| formula | space group | case | theory | remark | cell volume per atom [Å3/atom] | experiment |
|---|---|---|---|---|---|---|
| Pt₄Cu₃ | R3 | - | r²SCAN | - | 13.9 | - |
| AlB₄P₃As₂ | R3m | - | SCAN+rVV10 | - | 14.0 | - |
| TiSnPtTe6 | Cm | - | r2SCAN+rVV10 | - | 29.3 | - |
| Hg₂Zn₅S₅Se₂ | R3m | +1.6% biaxial strain parallel to (0001) | PBEsol | - | 22.3 | - |
| CdZn₃Se₂Te₂ | R3m | - | MACE-MPA-0 (machine-learned potential) | - | 28.3 | - |
| Sb₇O₅F₁₁ | C2 | at 5 GPa | PET-OMAD-S (machine-learned potential) | - | 13.2 | - |
| Cs₃RbSn₄Bi₄ | Cm | uniaxial strain ∥ [001]: -4.5% | PBEsol | - | 40.9 | - |
| TiMo3 | R-3m | +1.5% biaxial strain in the (11-20) plane | r²SCAN | - | 15.9 | - |
| Hg₅BeS₃Se₃ | P3m1 | - | r²SCAN | - | 25.8 | - |
| VMo₂ | P3̄m1 | - | PET-OMat-S (machine-learned potential) | - | 15.0 | - |
| PSnF₇ | P1̄ | - | optPBE-vdW | - | 12.9 | - |
| In₆P₃NSb₂ | P3m1 | - | PBEsol | - | 26.4 | - |
| C₂H₂N₆O₄ | P2₁/c | at 6 GPa | r2SCAN+D4 | - | 8.9 | C2H2N6O4 (P21/c) at ambient pressure: volume = 11.47 Å³/atom (293 K, diffraction) |
| Ca₂InSbO₆ | R3 | - | PBEsol | - | 12.8 | - |
| Sr₂Sb₂O₂Se₃ | C2/m | - | r²SCAN | - | 24.0 | Sr2Sb2O2Se3 (P21/c): volume = 24.05 Å³/atom (295 K, diffraction) |
| InGa₆P₇ | I4̄m2 | +1% biaxial strain parallel to (110) | PET-OMat-S (machine-learned potential) | - | 21.8 | - |
| MgAg₂GeSe₄ | C2 | - | r²SCAN | - | 25.8 | - |
| AgZnAlSe₃ | Cm | Cm ordered phase, 71% dissimilar pairs | HSE06 | - | 24.3 | - |
| C₂Cl₄N₃P | Cmcm | -0.75% biaxial strain parallel to (010) | r2SCAN+D3(BJ) | - | 19.1 | - |
| HfAu₄Ag | C2/m | - | HISS | - | 18.1 | - |
| Ga₄C₂SSe | I4̄ | - | optB88-vdW | - | 16.8 | - |
| Mo2Ru | I4/mmm | - | PET-OMAD-S (machine-learned potential) | - | 14.9 | - |
| Cs3H2F | Immm | - | HSE06 | - | 30.7 | - |
| platinum(IV) selenide (PtSe₂) | R3̄m | - | LDA | - | 21.4 | PtSe2 (P-3m1): volume = 20.18 Å³/atom (diffraction) |
| vacancy-ordered double perovskite Rb₂SeBr₆ | Fm3̄m | uniaxial strain ∥ [111]: -2.4% | HSE06 | - | 34.0 | - |
| Pb₂Mg₂SSe₃ | P4mm | +1.5% biaxial strain parallel to (110) | r²SCAN | - | 25.4 | - |
| Ba2SnTe5 | Cm | - | r²SCAN | - | 39.5 | Ba2SnTe5 (P21/c): volume = 36.63 Å³/atom (293 K, diffraction) |
| Ba₄Pd₂Au | R3̄m | - | r²SCAN | - | 33.8 | - |
| PbBeS₂ | R3̄m | at 1.5 GPa | r²SCAN | - | 18.4 | - |
| CrRhPd₆ | P4/mmm | - | r²SCAN | doubtful | 14.7 | - |
| PtTe | R3̄m | - | r2SCAN+D3(BJ) | - | 22.8 | volume = 22.65 Å³/atom (diffraction) |
| MoPd4Ag | Pmmm | +2.4% biaxial strain in the (010) plane | r²SCAN | - | 15.6 | - |